First-principles data

When Pt2Ga3 (P-3m1) (+1.5% biaxial strain in the (0001) plane, other dimensions held) is calculated with PBEsol, the phonon-limited basal-plane resistivity at room temperature is 15.15 μΩ·cm, the phonon-limited resistivity along the c axis at room temperature is 27.67 μΩ·cm, the dimensionless electron–phonon coupling λel-ph is 0.395 and the electron mean free path (EMFP) at room temperature is 10.36 nm. In experiments on CuAl2 (I4/mcm) at ambient pressure, the Poisson's ratio is 0.34 and the Debye temperature is 402 K (single crystal, from elastic constants, pulse-echo-overlap elastic constants at 4.2 K). We ran PBEsol on theta-CuAl2 (pressurized to 1.5 GPa) and found that its elastic constant C33 is 205.2 GPa, its elastic constant C44 is 30.20 GPa, its polycrystalline Poisson's ratio ν (Hill average) is 0.327, its longitudinal acoustic velocity (polycrystalline average) is 6.209 km s⁻¹, its S-wave velocity of the polycrystalline material is 3.149 km s⁻¹ and its elastic Debye temperature θD is 433.0 K. When pyrite-type PdSb2 is calculated with LDA (VWN), the DOS within ~0.4 eV of EF is 0.341 states/eV per atom. When rock-salt BaS (biaxially strained by +0.5% in the (001) plane) is calculated with r2SCAN+D3(BJ) (remark: doubtful), the me* is 0.43 m₀. When ScNi (Pm-3m) is calculated with r2SCAN, the DOS within ~0.4 eV of EF is 0.647 states/eV per atom. We ran LDA on ZrSc2B6 (R-3m) and found that its E_form is -0.98 eV per atom. We ran PET-MAD-S 1.6 (machine-learned potential) on Ti2TaHfN4 (I-4m2) and found that its E_form is -1.73 eV per atom. When Zr2HfB6 (R-3m) is calculated with PET-OMAD-S (machine-learned potential), the S-wave velocity of the polycrystalline material is 5.106 km s⁻¹ and the elastic Debye temperature θD is 775.9 K. When Ti2CGe MAX phase (P6_3/mmc) (pressurized to 3 GPa) is calculated with r2SCAN, the atomic volume is 13.1 Å3/atom. When rutile-type MgH2 is calculated with GW (G0W0 from PBE), the calculated bandgap is 5.66 eV. We ran PBEsol on PdNi3 (P6_3/mmc) and found that its ρ_calc is 10.16 g cm⁻³, its mean nearest-neighbor separation is 2.481 Å, its cell length a is 5.078 Å, its lattice constant c is 4.137 Å and its average distance from the Pd site to its 12 nearest neighbors is 2.550 Å. When L12 Pd3Ti (Pm-3m) (using the TiZn3 cell parameters) is calculated with PBEsol (remark: doubtful), the DOS within ~0.2 eV of EF is 0.317 states/eV per atom.